DFT results

## spinel CdGa2O4 (Fd-3m)
DD-RSH-CAM results
theoretical energy band gap: 4.4 eV
lab value: band gap = 3.5 eV (powder, diffuse reflectance)

## alpha-PbO2-type titanium dioxide, -1.5% equibiaxial strain in (001), other strain components zero
DFT (LDA) results
theoretical Eg^dir: 2.687 eV
lab value: unstrained TiO2 (anatase, I41/amd): smallest direct gap = 3.98 eV (experiment quoted from earlier work)

## Rh3IrAl4 (P4/mmm, No. 123)
hybrid DFT (HSE06) results
DOS within ~0.2 eV of EF: 0.158 states/eV per atom

## AlGe2Sb (I-42d, No. 122), (001) in-plane biaxial strain of -0.8%
CHGNet 0.3.0 (machine-learned potential) results
remark: doubtful: it relaxed to a cell whose proportions differ from the given one's by over 8%
energy relative to the unstrained structure: 0.352 meV/atom
mean biaxial stress (tension positive): -0.309 GPa

## SnGe2Si5 (P-42m, No. 111), +1% uniaxial strain parallel to [001]
DFT (r2SCAN) results
average lateral strain: -0.265 %

## CdHg2Te3 (Cmc21, No. 36)
PET-MAD-S 1.6+D3(BJ) (machine-learned potential) results
cell volume per atom: 35 Å³/atom

## GeSi7 (P-43m), +2.4% uniaxial strain along [111], other dimensions held
Tersoff (force field) results
energy relative to the unstrained structure: 6.646 meV/atom
uniaxial stress σ (positive in tension): 4.299 GPa

## platinum digermanide (PtGe2) (Pnnm, No. 58), +3.6% uniaxial strain parallel to [001]
DFT (PBEsol) results
cell volume per atom: 18 Å³/atom
lab value: unstrained PtGe2 (Pnnm): volume = 17.39 Å³/atom (diffraction)

## Na2AcYTe2S2 (P2/m)
hybrid DFT (HSE06) results
remark: doubtful
electron effective mass m*: 0.45 m₀

## SrScZn2Ga2 (P-3m1, No. 164)
DFT (r2SCAN) results
mass density: 5.342 g cm⁻³
mean distance to the closest neighbouring atom: 2.732 Å
lattice parameter a: 4.367 Å
unit-cell edge length c: 7.582 Å
Sc-site bond length averaged over the 12 nearest neighbours: 2.910 Å

## Ga7AlS8 (P3m1, No. 156)
r2SCAN+rVV10 results
cell volume per atom: 22 Å³/atom

## Tl6AsPO8 (P3)
DFT (r2SCAN) results
remark: doubtful: two programs disagree under PBEsol
average distance d_avg from As to the 4 nearest atoms: 1.698 Å

## Bi2Se3 (P21/m)
hybrid DFT (HSE06) results
remark: without LO-TO splitting
highest optical phonon frequency at Γ: 180 cm^-1
lab value: Bi2Se3 (R-3m): highest zone-centre phonon = 180 cm⁻¹ (bulk A1g(2) mode, cooled in He-flow cryostat, Raman scattering)

## AuGa (I41/amd, No. 141)
HISS results
DOS within ~0.2 eV of EF: 0.353 states/eV per atom
mean Fermi velocity ⟨vF⟩: 9.776 10⁵ m/s

## NbVN2 (Imm2)
hybrid DFT (HSE06) results
DOS within ~0.2 eV of EF: 0.045 states/eV per atom

## Al2Sn2Si2O11 (P-1)
rVV10 results
remark: doubtful: the cell and its end members may not have kept one structure
mixing enthalpy with respect to P-1 Al2Si4O11 and P-1 Al2Sn4O11: 124.3 meV/atom

## bismuth oxysulfide (Bi2O2S) (P-3m1, No. 164), (0001) in-plane biaxial strain of +2%
AM05 results
cell volume per atom: 19 Å³/atom

## LuMoO4F (P-1)
hybrid DFT (HSE06) results
theoretical energy band gap: 5.5 eV

## TiRu5 (Cmmm)
BEEF-vdW results
formation energy per atom: -0.1 eV atom⁻¹

## SnMgSe2 (P63mc, No. 186)
optB88-vdW results
theoretical Eg^dir: 1.556 eV

## WCo2Ni (P4/mmm, No. 123)
hybrid DFT (HSE06) results
remark: without LO-TO splitting
highest optical phonon frequency at Γ: 262 cm^-1

## strontium aluminate (SrAl2O4) (Pnma, No. 62)
hybrid DFT (HSE06) results
theoretical Eg^dir: 6.271 eV
lab value: SrAl2O4 (P21): band gap = 6.5 eV

## YAg4Zn2 (I4/mmm, No. 139)
hybrid DFT (HSE06) results
DOS within ~0.4 eV of EF: 0.384 states/eV per atom
maximum phonon frequency at Γ (simulation cell): 196.2 cm^-1

## In4P3As (P-43m, No. 215)
DFT (r2SCAN) results
remark: without LO-TO splitting
highest optical phonon frequency at Γ: 315 cm^-1

## CsRbH2S2 (Pm, No. 6), (100) in-plane biaxial strain of +1.5%
WC results
theoretical energy band gap: 3.0 eV

## Li6Br2I3Cl (P1, No. 1)
r2SCAN+D3(BJ) results
remark: doubtful: it includes the strain energy of another functional's geometry
mixing enthalpy with respect to Imm2 Li3BrI2 and Imm2 Li3BrCl2: 8.516 meV/atom

## Sn4S7Te (R3m, No. 160)
DFT (r2SCAN) results
formation energy per atom: -0.4 eV atom⁻¹

## zinc oxide (ZnO) (I4/m, No. 87)
HISS results
theoretical Eg^dir: 3.670 eV
lab value: ZnO (P63mc): band gap = 3.4 eV (298 K)

## LuIn2AuO6 (P-1)
SCAN+rVV10 results
formation energy per atom: -2.0 eV atom⁻¹

## Ta5Mo (P-3m1, No. 164)
EAM (force field) results
K0: 203 GPa

## stannane (SnH4) (C2/c, No. 15), at a pressure of 3 GPa
rVV10 results
remark: without LO-TO splitting
highest optical phonon frequency at Γ: 1898 cm^-1

## Y4CS3 (I4/mmm, No. 139)
DFT (r2SCAN) results
formation energy per atom: -1.9 eV atom⁻¹